With CHGNet 0.3.0 (machine-learned potential), we obtain for Fe3Li3TeO8 (space group R-3m) a V/N of 10.9 Å³ per atom.

Calculations on tetragonal rutile tin dioxide ((001) biaxial strain, ε = +1.6%) with revTPSS yield a V/N of 12.6 Å³ per atom. Measurements on unstrained SnO2 (P42/mnm) find a volume of 11.91 Å³/atom (diffraction).